r²SCAN gives monoclinic AgBSe2 in Cm a r2SCAN gap without SOC of 1.26 eV. r²SCAN predicts that monoclinic Ba2CaB2S6 in C2/m has a B/G of 2.31, a longitudinal sound velocity vL of 4.50 km/s, a transverse speed of sound of 2.36 km/s, an average speed of sound of 2.64 km/s, a characteristic Debye temperature Θ of 272 K and a minimum lattice contribution to the thermal conductivity of 0.61 W/mK. r²SCAN predicts that Sc6PdBi2 in P-62m has a number of electrons in occupied 3d states per Sc atom of 1.8, a band center ε_3d − EF of occupied Sc states of -1.61 eV, a number of electrons in occupied 4d states per Pd atom of 9.2, a band center ε_4d − EF of occupied Pd states of -3.81 eV, a number of electrons in occupied 6s states per Bi atom of 1.7 and a band center ε_6s − EF of occupied Bi states of -11.72 eV. r2SCAN+rVV10 gives monoclinic Cs3YSb2Te6 in C2/m a volume of 39 Å³/atom. r²SCAN predicts that bcc arsenic has a volume of 19 Å³/atom. Measurements on As (R-3m) find a volume of 21.33 Å³/atom (78 K, diffraction). r²SCAN gives tetragonal CeNi2Ge2 in I4/mmm a volume of 17 Å³/atom. r²SCAN predicts that orthorhombic Sr2IrCuAl4 in Amm2 has a σ_abs/V for a small spherical nanoparticle in water at λ = 400–700 nm of 24 μm²/μm³ and a σ_abs/V for a small spherical nanoparticle in water at λ = 700–1350 nm of 6.4 μm²/μm³. r²SCAN predicts that orthorhombic Ti5Ta5P6 in Amm2 has a DOS at EF of 0.58 per eV per atom. r2SCAN shifted to the HSE06 gap predicts that Zn2Ta2O7 in C2/c has a refractive index n (λ → ∞) of 1.92, a high-frequency dielectric constant of 3.68, a refractive index at 589 nm of 1.95, a long-wavelength Δn of 0.067, a refractive-index anisotropy at 589 nm of 0.070 and an Abbe's number of 39. r²SCAN predicts that Mg5TiRh6 in Cmmm has a DOS at EF of 0.41 per eV per atom. r²SCAN predicts that triclinic AgMnS2 in P-1 has an electron band mass of 0.45 m_e. r2SCAN+rVV10 predicts that monoclinic Sn6As2Te3Se in C2/m has an elastic tensor component C11 of 110 GPa, an elastic tensor component C12 of 23.7 GPa, an elastic tensor component C13 of 27.5 GPa, an elastic tensor component C22 of 91.0 GPa, an elastic tensor component C23 of 59.8 GPa and an elastic tensor component C33 of 83.2 GPa. r²SCAN gives triclinic EuMoON2 in P1 a resistivity–mean free path product along the worst axis of 106 ×10⁻¹⁶ Ω m² and a current spin polarization of -64 %. r2SCAN+rVV10 predicts that monoclinic PdGa2Br6Cl2 in C2/m has an effective hole mass 2° away from the [10−1] direction of 4.6 m_e, an effective mass of holes at 28° to the ab-plane normal of 11 m_e and a hole mass along the b-axis of 18 m_e. r²SCAN predicts that TlHgAlF6 in Imma has a ΔE_hull of 4 meV/atom, an atomization energy per atom of 3.98 eV atom⁻¹, a density of 6.74 g/cm^3 and a formation energy with SOC of -2.679 eV atom⁻¹. r²SCAN predicts that tetragonal PdPtAgZn in P4mm has a R at λ = 450 nm of 55 %, a R at λ = 550 nm of 55 %, a R at λ = 633 nm of 60 % and a R at λ = 650 nm of 61 %.